Relaxed structures from a DFT study of interstitial Ni in CaF2 (Fm-3m)

They can include metastable forms and reference structures, such as a clean host or a free molecule. Learned potentials proposed many of the starting structures, and made any amorphous part.

A periodic cell (Ca20F40Ni), relaxed in DD-RSH-CAM:
61
Lattice="-2.7192 5.4383 8.1575 8.1575 5.4383 2.7192 -8.1575 5.4383 -2.7192" pbc="T T T"
F -4.095 4.054 -1.294
F -4.129 6.75 -1.347
F -6.813 6.856 -1.321
Ca -5.45 5.415 0.042
Ca -0.045 5.472 -0.008
Ca -2.787 8.057 -0.043
Ca 0.003 0.11 0.094
Ca -2.74 2.695 0.06
F -4.231 9.33 1.217
F 1.311 4.113 1.345
F -6.707 6.755 1.35
F -1.363 9.363 1.279
F -4.11 4.022 1.423
F -1.383 4.039 1.401
F -4.056 6.72 1.389
F -1.39 6.735 1.36
F 1.329 6.814 1.424
F 1.329 9.546 1.436
Ca -2.844 10.511 2.401
Ca 0.006 2.774 2.747
Ca 2.65 5.43 2.688
Ca -5.513 8.084 2.733
Ca -0.015 8.144 2.739
Ca -2.749 5.411 2.772
F -4.537 11.883 3.762
F 4.087 6.664 3.944
F -4.09 9.349 3.989
F -1.364 9.571 3.995
F 1.302 4.098 4.099
F -4.118 6.728 4.113
F 1.35 6.811 4.108
F -1.385 6.877 4.095
F -6.805 9.507 4.11
F 1.329 9.505 4.119
Ni -2.753 12.241 4.104
F -1.413 4.256 4.218
F 6.789 6.705 4.169
F -9.43 9.713 4.273
F -0.968 12.598 4.446
Ca -2.755 8.195 5.436
Ca 0.009 5.521 5.476
Ca 2.659 8.172 5.456
Ca -5.51 10.832 5.461
Ca -0.004 10.872 5.472
Ca -2.66 13.971 5.807
F -4.114 6.871 6.848
F -1.448 6.885 6.82
F 1.325 9.539 6.809
F -4.121 9.566 6.807
F -1.393 9.583 6.786
F 1.303 12.233 6.819
F -4.135 12.338 6.758
F 1.203 6.85 6.859
F 4.018 9.473 6.933
F -1.433 12.379 6.984
Ca -0.054 8.191 8.166
Ca 2.668 10.9 8.188
Ca 0.004 13.614 8.239
F 1.325 9.497 9.491
F 1.325 12.23 9.504
F 4.017 9.68 9.648

A periodic cell (Ca20F40Ni, charge -2), relaxed in DD-RSH-CAM with forces of up to 0.14 eV/Å left:
61
Lattice="-2.7192 5.4383 8.1575 8.1575 5.4383 2.7192 -8.1575 5.4383 -2.7192" pbc="T T T"
Ca -2.643 2.762 -0.017
Ca -5.65 5.359 0.004
Ca -2.658 8.104 -0.015
Ca -0.172 10.676 0.072
F 1.757 4.372 1.185
F -4.037 6.748 1.22
F -4.04 4.058 1.347
F -1.33 6.723 1.301
F 1.344 6.837 1.315
F -1.442 9.357 1.34
F 1.38 9.35 1.288
F -1.306 4.071 1.397
F 4.054 6.963 1.437
F -4.054 9.505 1.36
F -6.689 6.826 1.577
Ca -0.028 2.494 2.676
Ca -2.648 5.409 2.661
Ca 2.788 5.509 2.727
Ca 0.019 8.13 2.68
Ca -5.371 8.197 2.695
Ca -2.672 10.815 2.732
F 0.109 10.985 2.724
F -1.323 4.02 4.049
F 1.384 4.031 3.978
F -1.282 6.74 3.965
F 1.386 6.728 4.001
F 6.528 6.71 4.029
F -3.93 6.811 3.99
F -9.481 9.342 4.049
F -6.739 9.635 4.011
F 4.042 6.784 4.129
F 1.41 9.321 4.1
F -1.448 9.376 4.054
F -4.065 9.509 4.079
F -4.112 12.221 4.072
F -1.498 12.243 4.124
F -6.561 7.011 4.23
Ca -0.013 10.824 5.16
Ca 0.022 5.393 5.356
Ca 2.796 8.142 5.401
Ca -5.392 10.889 5.399
Ca -2.68 13.567 5.447
Ca -2.661 8.095 5.526
F -6.174 12.719 6.315
F -1.578 6.419 6.521
F 1.259 6.991 6.574
F -1.131 9.474 6.604
F 1.585 9.797 6.632
F -4.175 6.779 6.742
F -4.055 9.53 6.735
F 4.174 9.509 6.783
F -6.753 9.676 6.81
F -3.792 12.149 6.815
F -1.124 12.118 6.754
Ca 0.464 8.591 8.085
Ca -2.559 10.75 8.124
Ca 2.866 10.982 8.076
Ca 0.048 13.599 8.133
Ni -1.293 7.05 8.567
F 4.135 9.448 9.465
F 1.622 9.796 9.571

A periodic cell (Ca20F40Ni, charge +4, net moment 4 μB), relaxed in HSE06 with forces of up to 0.11 eV/Å left:
61
Lattice="-2.7192 5.4383 8.1575 8.1575 5.4383 2.7192 -8.1575 5.4383 -2.7192" pbc="T T T"
F -6.776 6.737 -1.243
Ca -2.629 2.743 0.028
Ca -5.343 5.393 -0.043
Ca 0.013 5.399 0.03
Ca -2.642 8.121 -0.007
Ca -0.037 10.865 0.077
F -4.011 9.555 1.109
F -4.013 4.085 1.284
F 1.477 4.054 1.291
F -4.174 6.827 1.295
F -1.382 6.809 1.321
F 1.318 6.774 1.37
F -1.359 9.519 1.355
F 1.367 9.52 1.432
F -1.32 4.141 1.468
F -7.111 7.155 1.65
Ca 0.107 2.819 2.557
Ca -2.785 5.548 2.603
Ca -5.26 8.31 2.571
Ca 2.718 5.53 2.697
Ca -0.057 8.156 2.681
Ca -2.723 10.881 2.66
Ni -8.329 7.944 2.948
F -7.133 9.243 3.757
F 1.454 4.235 3.993
F -1.389 6.719 4.036
F 4.125 6.805 4.046
F -4.101 6.937 4.003
F 1.402 6.963 4.023
F -1.396 9.491 4.046
F -4.163 9.613 4.013
F -4.038 12.281 4.029
F 6.844 6.833 4.189
F 1.456 9.641 4.204
F -1.012 3.766 4.428
F -1.334 12.261 4.461
Ca 0.109 5.651 5.318
Ca 2.85 8.144 5.352
Ca -2.741 8.157 5.424
Ca -3.036 13.682 5.412
Ca -0.059 10.549 5.47
Ca -5.337 10.938 5.479
F -6.725 9.554 6.706
F 4.122 9.649 6.728
F 1.207 12.297 6.726
F -1.35 6.58 6.798
F 1.43 6.763 6.766
F -4 6.853 6.841
F -1.328 9.351 6.802
F -4.026 9.545 6.809
F -3.986 12.247 6.803
F -1.144 12.168 6.83
F -6.74 12.276 6.786
F -1.367 14.54 6.817
F 1.433 9.502 7.079
Ca -0.094 7.913 8.15
Ca 2.883 11.103 8.132
Ca 0.011 13.578 8.496
F 1.382 9.532 9.008
F 4.009 9.609 9.519
F 1.444 12.215 9.532

A periodic cell (Ca20F40Ni, charge -2), relaxed in HSE06:
61
Lattice="-2.7192 5.4383 8.1575 8.1575 5.4383 2.7192 -8.1575 5.4383 -2.7192" pbc="T T T"
Ca -2.698 2.767 -0.05
Ca -5.582 5.377 0.026
Ca -2.681 8.125 -0.044
Ca -0.081 10.776 0.023
Ni 1.728 1.319 0.781
F -4.008 4.066 1.345
F -1.277 4.053 1.305
F 1.477 4.221 1.316
F -4.014 6.772 1.28
F -1.306 6.751 1.268
F 1.393 6.789 1.321
F 1.418 9.314 1.281
F -1.423 9.39 1.282
F -4.034 9.528 1.336
F 4.084 6.876 1.361
F -6.671 6.84 1.532
Ca 0.127 2.518 2.594
Ca -2.622 5.423 2.646
Ca 2.747 5.468 2.714
Ca -5.353 8.206 2.685
Ca 0.031 8.216 2.677
Ca -2.565 10.863 2.694
F 0.041 10.891 2.746
F -1.286 6.792 3.922
F -1.313 4.088 4.02
F 1.409 4.058 4.033
F -3.974 6.804 4
F 1.392 6.759 4.024
F 6.639 6.809 3.962
F -9.472 9.405 4.023
F -6.743 9.591 4.027
F -4.051 12.232 4.049
F 4.079 6.792 4.073
F 1.45 9.348 4.132
F -1.432 9.411 4.114
F -4.048 9.534 4.052
F -1.433 12.319 4.113
Ca 0.017 10.872 5.208
Ca 0.017 5.422 5.371
Ca -2.693 8.116 5.439
Ca 2.816 8.134 5.406
Ca -5.405 10.911 5.382
Ca -2.669 13.619 5.413
F -1.53 6.562 6.488
F -6.465 12.437 6.583
F -4.136 6.83 6.74
F 1.377 6.908 6.668
F -4.026 9.538 6.747
F -1.251 9.495 6.708
F 1.526 9.716 6.669
F 4.159 9.525 6.758
F -6.742 9.596 6.779
F -3.897 12.224 6.76
F -1.206 12.164 6.751
F 1.502 12.356 6.848
Ca 0.289 8.478 8.076
Ca -2.615 10.855 8.116
Ca 2.812 10.966 8.095
Ca 0.061 13.607 8.104
F 4.096 9.499 9.429
F 1.504 9.698 9.519

A periodic cell (Ca20F40Ni, charge -1, net moment 1 μB), relaxed in HSE06:
61
Lattice="-2.7192 5.4383 8.1575 8.1575 5.4383 2.7192 -8.1575 5.4383 -2.7192" pbc="T T T"
F -6.879 6.677 -1.408
F -4.216 6.753 -1.351
Ca -2.745 2.64 -0.063
Ca 0.116 5.131 0.042
Ca -5.455 5.386 -0.011
F 0.032 8.179 0.018
Ca -2.947 8.219 0.093
F -4.095 4.033 1.31
F -1.366 3.965 1.316
F -6.848 6.729 1.332
F 1.403 3.876 1.394
F 4.003 4.061 1.362
F 1.348 6.56 1.411
F -4.197 6.785 1.379
F -4.222 9.523 1.435
F -1.554 9.545 1.401
F 1.431 9.513 1.431
F -1.513 6.729 1.465
Ca -0.061 8.093 2.54
Ca -0.019 2.596 2.664
Ca -2.771 5.402 2.667
Ca 2.689 5.388 2.734
Ca -2.78 10.863 2.74
Ca -5.532 8.11 2.752
F -1.348 4.078 3.918
F -9.475 9.505 3.863
F -4.118 12.236 3.938
F 6.75 6.725 4.046
F 1.331 6.766 4.042
F 4.043 6.763 4.011
F -1.393 9.463 4.05
F -1.375 12.201 4.033
F 1.303 4.01 4.061
F -4.11 6.757 4.054
F -1.38 6.756 4.075
F 1.332 9.449 4.057
F -6.858 9.45 4.065
F -4.121 9.464 4.079
Ca -2.687 13.678 5.213
Ca -0.004 5.419 5.368
Ca -2.739 8.058 5.408
Ca 2.676 8.112 5.381
Ca -5.474 10.793 5.431
Ca -0.012 10.768 5.389
F 4.034 9.514 6.693
F -1.238 12.018 6.749
F -4.112 6.72 6.77
F -1.387 6.688 6.782
F 1.343 6.722 6.76
F -4.064 9.333 6.772
F -1.33 9.337 6.773
F 1.338 9.434 6.786
F -6.809 9.455 6.764
F 1.345 12.172 6.756
Ni -3.802 12.45 7.099
Ca -0.012 8.015 8.13
Ca 2.649 10.857 8.119
Ca -0.194 13.511 8.11
Ca -2.773 16.098 8.101
F 3.967 9.581 9.379
F 1.29 12.198 9.467
